Calculated properties

HSE06 predicts that FeKCl4 (P21/c) has a volume of 31.5 Å³/atom. When FeKCl4 (P21) is measured, the volume is 29.37 Å³/atom (293 K, diffraction). BEEF-vdW predicts that a (10-10)-oriented NiTaSi surface (P-62m) (15.9 Å slab) (remark: doubtful: it includes the strain energy of another functional's geometry) has a surface energy of 2.82 J/m2. PBEsol predicts that a sheet of SrS2O6 has an electron affinity of 2.20 eV. HSE12s predicts that a (110)-oriented Cu7Ag3 surface (Pmmm) (8.1 Å slab) (remark: doubtful: it includes the strain energy of another functional's geometry) has a surface energy of 1.05 J/m2. HSE06 gives the (11-20) surface of BaSnO3 (R-3) (5.7 Å film) a surface energy of 0.62 J/m2. r²SCAN predicts that a (110)-oriented CuPt5Co4 surface (P4/mmm) (7.6 Å slab) has a magnetic moment of 1.02 μB/atom. r²SCAN predicts that Ga incorporated on the Au sublattice (Ga_Au) in Au4Pd2Ca (I4/mmm) (substituted fraction x = 1/16) has a substitution energy of -0.42 eV. HSE06 predicts that the (110) surface of TiMnAl2 (P4/mmm) (3.9 Å film) (remark: doubtful: it includes the strain energy of another functional's geometry) has a surface energy of 1.48 J/m2.